SrZn2 (Imma): calculated and measured properties

Volume. Calculations give 23.35 Å³/atom with the RPA on the volume (on r2SCAN's orbitals), 23.33 Å³/atom with r²SCAN, 24.22 Å³/atom with GGA-PBE and 22.51 Å³/atom with GGA-PBEsol. In the lab it is 24.28 Å³/atom (diffraction).